{"formula": "Mg2RbCsSb2", "sg": "P4mm", "xc": "PET-OMAD-S (machine-learned potential)", "V/N [Å3/atom]": 34.2}
{"formula": "rock-salt ZrC", "experiment": "volume 12.98 Å³/atom (298 K, diffraction)", "xc": "DFT-PBEsol", "V/N [Å3/atom]": 12.7}
{"formula": "TiTaSi2", "sg": "P21/m", "case": "4 + 4 superlattice", "xc": "DFT-PBEsol", "V/N [Å3/atom]": 14.7}
{"formula": "Rh2MnLa2", "sg": "Immm", "xc": "DFT-r2SCAN", "V/N [Å3/atom]": 22.4}